Computed values

| Crystal | Symmetry | System | Method | Remark | Result | experiment |
|---|---|---|---|---|---|---|
| TiSSe | - | 2D sheet | GGA-PBEsol | - | near-Fermi-level density of states (DOS, window half-width ≈ 0.2 eV) 0.266 states/eV per atom | - |
| layered perovskite Sr2RuO4 | I4/mmm | - | GGA-PBEsol | - | near-Fermi-level density of states (DOS, window half-width ≈ 0.4 eV) 0.458 states/eV per atom | - |
| C40 WSi2 | - | +0.8% biaxial strain in the (0001) plane | SevenNet-l3i5 (machine-learned potential) | - | average volume per atom 13.8 Å³/atom | unstrained WSi2 (I4/mmm): volume 13.48 Å³/atom (diffraction) |
| Hf2ZrNbO8 | Pmm2 | -1% biaxial strain in the (001) plane | revPBE | doubtful: the average over energy may be far from the value at the Fermi level itself, and can even change the other way | near-Fermi-level density of states (DOS, window half-width ≈ 0.4 eV) 0.262 states/eV per atom | - |
| WBiI | P-6m2 | - | rev-vdW-DF2 | - | total density of states (TDOS) at EF 0.975 states/eV per atom | - |
| Mg2ScTa | Pmm2 | - | GGA-PBEsol | - | a-axis length 2.901 angstrom; cell parameter along the b axis 5.275 angstrom; unit cell dimension c 5.258 angstrom; crystallographic density Dx 5.665 g cm⁻³; average nearest-neighbour interatomic distance 2.901 angstrom; distance from tantalum to the closest atom in its first coordination shell 2.901 angstrom | - |
| Ta3N5 | Imm2 | +3% biaxial strain in the (001) plane, other dimensions held | DFT-LDA | - | computed Eg 1.24 eV | - |
| Sc5InN6 | C2/m | - | GGA-PBEsol | doubtful: it includes the strain energy of another functional's geometry | formation energy from the elements -1.68 eV per atom | - |
| Hf2ZrGeO8 | P2/m | -1.5% biaxial strain in the (001) plane, other dimensions held | r²SCAN | - | orientationally averaged effective hole mass (harmonic average) 1.893 m_e; strain energy 9.604 meV per atom; mean in-plane stress σ∥ (positive = tensile) -8.466 GPa | - |
| SbAsN2 | - | 2D sheet, +2.25% biaxial strain in its plane | HSE06@PBE | - | valence band maximum below the vacuum level 5.42 eV | - |
| CuGaSeTe | I212121 | - | GGA-PBEsol | - | bulk modulus B0 62 GPa | - |
| SnReO5 | Amm2 | - | DFT-LDA | doubtful | near-Fermi-level density of states (DOS, window half-width ≈ 0.4 eV) 0.352 states/eV per atom | - |